Within PBEsol, orthorhombic InGa₄N₃Sb₂ (space group Imm2, No. 44) is found to have a volume per atom of 18.2 Å^3/atom. D023 MnPd₃ was studied in SevenNet-0 (machine-learned potential), where its volume per atom equals 15.3 Å^3/atom. As measured, MnPd3 (I4/mmm) has a volume of 14.83 Å³/atom (diffraction). trigonal Bi₅SbS₄Te₅ (space group P3m1, No. 156) was studied in rev-vdW-DF2, where its volume per atom equals 30.3 Å^3/atom. trigonal NbSnS₃Se (space group P3m1, No. 156) was studied in r2SCAN+rVV10, where its volume per atom equals 21.9 Å^3/atom.